Computed values

Calculations on chalcopyrite CGSe (+2.25% equibiaxial strain in (110)) with HSE yield a calculated minimum direct band gap of 1.240 eV, a strain energy per atom of 8.604 meV per atom and an average of the two in-plane principal stresses (tension taken as positive) of 2.706 GPa. In experiments on unstrained CuGaSe2 (chalcopyrite, I-42d), the band gap is 1.63 eV (298 K).

With GGA-PBEsol, we obtain for Br2ClF4IRb4 (No. 38) a calculated minimum direct band gap of 2.275 eV.

With TASK, we obtain for PbMg4SeTe4 (I4/mmm) (at 4 GPa) a calculated minimum direct band gap of 1.886 eV.

Calculations on Ga3AlP4 (R3m) (-2.4% uniaxial strain along [0001]) with GGA-PBEsol yield a calculated minimum direct band gap of 1.358 eV.

Calculations on BGa3N2P2 (No. 115) with HSE yield a calculated minimum direct band gap of 1.091 eV.

Calculations on Br6Li2RbSb (No. 148) (+1.6% biaxial (0001) strain at constant perpendicular cell length) with DSH yield a calculated minimum direct band gap of 5.011 eV.

Calculations on Mg4RbSb3 (No. 123) (P = 2 GPa) with GW (G0W0 from HSE06) yield a calculated minimum direct band gap of 1.597 eV.

Calculations on Br2Cl2Cs2Pt (No. 25) with HSE yield a calculated minimum direct band gap of 3.368 eV.

With DD-r²SCANH, we obtain for wolframite indium orthoniobate a calculated minimum direct band gap of 5.677 eV.

Calculations on Al2InSb3 (No. 31) with HSE yield a calculated minimum direct band gap of 1.343 eV.

With M11-L, we obtain for HgSe3TeZn3 (No. 160) a calculated minimum direct band gap of 1.161 eV.

Calculations on Bi4S3Te3 (No. 31) with DD-r²SCANH yield a calculated minimum direct band gap of 1.262 eV. Measurements on Bi2Te1.5S1.5 (alloy, R-3m) find a band gap of 0.2 eV (ARPES at 10-80 K).

Calculations on MgTe2Zn (No. 160) (+1.5% biaxial (0001) strain at constant perpendicular cell length) with DD-r²SCANH yield a calculated minimum direct band gap of 2.425 eV.

With HSE, we obtain for BeCdZn2Te4 (R3m) a calculated minimum direct band gap of 2.037 eV and a directional harmonic mean hole mass ⟨1/mh*⟩⁻¹ of 0.315 mₑ.

Calculations on Mg2S5SeSn4 (No. 25) with HSE yield a calculated minimum direct band gap of 0.920 eV.

Calculations on Al2CO (aluminium monoxycarbide) (No. 115) with TASK yield a calculated minimum direct band gap of 2.439 eV.

Calculations on ScAgSSe (R3m) with HSE yield a calculated minimum direct band gap of 2.779 eV.

Calculations on chalcopyrite magnesium silicon arsenide (P = 1 GPa) with HSE yield a calculated minimum direct band gap of 1.768 eV. In the lab, MgSiAs2 (I-42d) at ambient pressure shows a band gap of 1.83 eV.

With HSE, we obtain for AgCuIn2S4 (I-4) a calculated minimum direct band gap of 1.251 eV.

Calculations on In2Al3P5 (I-4m2) with revPBE0 yield a calculated minimum direct band gap of 3.143 eV.

With PBEsol+D3(BJ), we obtain for Ga2In2S3Se (No. 156) (P = 4.5 GPa) a calculated minimum direct band gap of 1.117 eV.

Calculations on GeSi2 (No. 119) (-2.4% uniaxial strain parallel to [001]) with PBE0 yield a calculated minimum direct band gap of 1.449 eV.

With evGW@r²SCAN, we obtain for alpha-stannous selenide (-1.6% uniaxial strain parallel to [100]) a calculated minimum direct band gap of 1.336 eV. Experiment gives unstrained SnSe (orthorhombic (GeS-type, Pnma)) a smallest direct gap of 1.07 eV (single crystal, 20 K, photoreflectance).

Calculations on BiInTe2 (No. 160) with B1WC yield a calculated minimum direct band gap of 0.859 eV.